Sr₂ZnSn₂OS₆ (P4̄2₁m, No. 113)
functional: HSE06+D3
cell volume per atom: 23.9 Å3/atom

vacancy-ordered double perovskite cesium tellurium bromide
functional: PBEsol
cell volume per atom: 35.8 Å3/atom
observed: volume 35.71 Å³/atom (diffraction)

HfMo2 (Fd-3m)
functional: r2SCANh
cell volume per atom: 17.8 Å3/atom
observed: volume 17.90 Å³/atom (diffraction)

V (Im-3m)
functional: HSEsol
cell volume per atom: 12.9 Å3/atom
observed: volume 13.85 Å³/atom (diffraction)

orthorhombic PtSi (Pnma)
functional: r2SCAN+D3
cell volume per atom: 14.8 Å3/atom
observed: volume 14.95 Å³/atom (diffraction)

KAg2SbS3 (P-1)
functional: HSEsol
cell volume per atom: 24.3 Å3/atom
observed: volume 24.70 Å³/atom (293 K, diffraction)

monoclinic Cu2GeS3 (Cc)
functional: PBE+D3
cell volume per atom: 18.1 Å3/atom

Na₇Co₂O₆ (C2/c, No. 15)
functional: revPBE+D3
cell volume per atom: 14.0 Å3/atom
observed: volume 14.47 Å³/atom (diffraction)

chalcopyrite silver aluminum selenide
functional: PBE
cell volume per atom: 25.3 Å3/atom
observed: volume 23.83 Å³/atom (diffraction)

zircon-type scandium phosphate (I4₁/amd, No. 141)
functional: rVV10
cell volume per atom: 10.8 Å3/atom
observed: volume 10.43 Å³/atom (diffraction)

Tl₂Hg₃S₄ (C2/c, No. 15)
functional: BLYP
remark: it relaxed far from the starting structure
cell volume per atom: 38.2 Å3/atom
observed: volume 25.07 Å³/atom (293 K, diffraction)

tetragonal BaTiO3 (P4mm)
functional: BEEF-vdW
cell volume per atom: 13.6 Å3/atom
observed: volume 12.86 Å³/atom (diffraction)

forsterite (magnesium orthosilicate) (Pnma, No. 62)
functional: HSEsol
cell volume per atom: 10.1 Å3/atom
observed: volume 10.37 Å³/atom (295 K, diffraction)

rutile-type chromium dioxide
functional: optB88-vdW
cell volume per atom: 9.6 Å3/atom
observed: volume 9.50 Å³/atom (diffraction)

beta-gallium(III) selenide (Cc, No. 9)
functional: PBEsol
cell volume per atom: 24.4 Å3/atom
observed: volume 24.56 Å³/atom (diffraction)

tolbachite (copper(II) chloride)
functional: r2SCAN+D4
cell volume per atom: 21.6 Å3/atom
observed: volume 21.92 Å³/atom (diffraction)

GdN (Fm-3m)
functional: r2SCAN
cell volume per atom: 15.4 Å3/atom
observed: volume 15.62 Å³/atom (diffraction)

Cu2MgSiS4 (Pmn21)
functional: BEEF-vdW
cell volume per atom: 19.4 Å3/atom
observed: volume 18.83 Å³/atom (293 K, diffraction)

strontianite (SrCO3) (Pnma)
functional: vdW-DF2
cell volume per atom: 13.7 Å3/atom
observed: volume 12.95 Å³/atom (diffraction)

infinite-layer LaNiO₂
functional: BEEF-vdW
cell volume per atom: 13.6 Å3/atom

LiN3 (C2/m)
functional: r2SCAN
cell volume per atom: 10.7 Å3/atom

KBaB₅O₉ (P2₁/c, No. 14)
functional: vdW-DF3-opt2
cell volume per atom: 12.2 Å3/atom
observed: volume 12.29 Å³/atom (296 K, diffraction)

rock salt europium selenide
functional: LAK
cell volume per atom: 30.0 Å3/atom
observed: volume 29.66 Å³/atom (diffraction)

potassium trimolybdate (K₂Mo₃O₁₀) (C2/c, No. 15)
functional: r2SCAN+D3
cell volume per atom: 15.8 Å3/atom
observed: volume 16.02 Å³/atom (diffraction)

platinum diselenide (PtSe₂) (P3̄m1, No. 164)
functional: BEEF-vdW
cell volume per atom: 24.6 Å3/atom
observed: volume 20.18 Å³/atom (diffraction)

brucite (magnesium hydroxide)
functional: PBE0
cell volume per atom: 8.2 Å3/atom
observed: volume 8.15 Å³/atom (diffraction)

matlockite-type bismuth oxyiodide
functional: vdW-DF-cx
cell volume per atom: 24.2 Å3/atom
observed: volume 24.34 Å³/atom (295 K, diffraction)

Nd2Te3 (Pnma)
functional: HSEsol
cell volume per atom: 31.6 Å3/atom
observed: volume 31.72 Å³/atom (153 K, diffraction)

TaNi₃ (P2₁/m, No. 11)
functional: revPBE+D3
cell volume per atom: 11.8 Å3/atom
observed: TaNi3 (Pmmn): volume 12.22 Å³/atom (diffraction)

AlB2-type hafnium diboride (P6/mmm, No. 191)
functional: LDA
cell volume per atom: 9.5 Å3/atom
observed: volume 9.90 Å³/atom (diffraction)

CeSn3 (Pm-3m)
functional: BEEF-vdW
cell volume per atom: 27.2 Å3/atom
observed: volume 26.14 Å³/atom (diffraction)

spinel CdFe2O4 (Fd-3m)
functional: revTPSS
cell volume per atom: 11.8 Å3/atom